Calculated properties

BaSrZrSnO6 (F-43m) (under biaxial strain of +2% in the (001) plane) was studied in HSE06, where its calculated direct gap Eg,dir equals 6.129 eV.

A 2D slab of Sb2SSeI2 (in-plane εxx = εyy = -3%) was studied in PBEsol+D3(BJ), where its effective mass of electrons equals 0.57 m_0.

Ge5S3Se7 (P3m1) was studied in rev-vdW-DF2, where its V/N equals 22.0 Å3/atom.

Within PET-OMat-S (machine-learned potential), Pt3Ni5Si8 (Cm) is found to have a formation enthalpy of -0.54 eV/atom.

Hf4AgZnAl6 (C2/m) was studied in MACE-MPA-0 (machine-learned potential), where its minimum optical phonon frequency ω_min at the Γ point (imaginary modes negative) equals 75.14 cm-1.

Within r2SCAN, TiSiC2 (P63mc) (-1% biaxial strain in the (0001) plane) is found to have a hole effective mass mh* harmonically averaged over directions of 0.587 m_0.

K3Au3Sb2 (R-3m) (under uniaxial strain of -0.75% in the [0001] direction) was studied in PBE, where its V/N equals 31.9 Å3/atom. When unstrained K3Au3Sb2 (R-3m) is measured, the volume is 29.83 Å³/atom (diffraction).

Within PET-MAD-S 1.6+D3(BJ) (machine-learned potential), Al4PAs2Sb (Cm) (on the lattice of Ga4PAs2Sb) is found to have a minimum optical phonon frequency ω_min at the Γ point (imaginary modes negative) of 63.45 cm-1.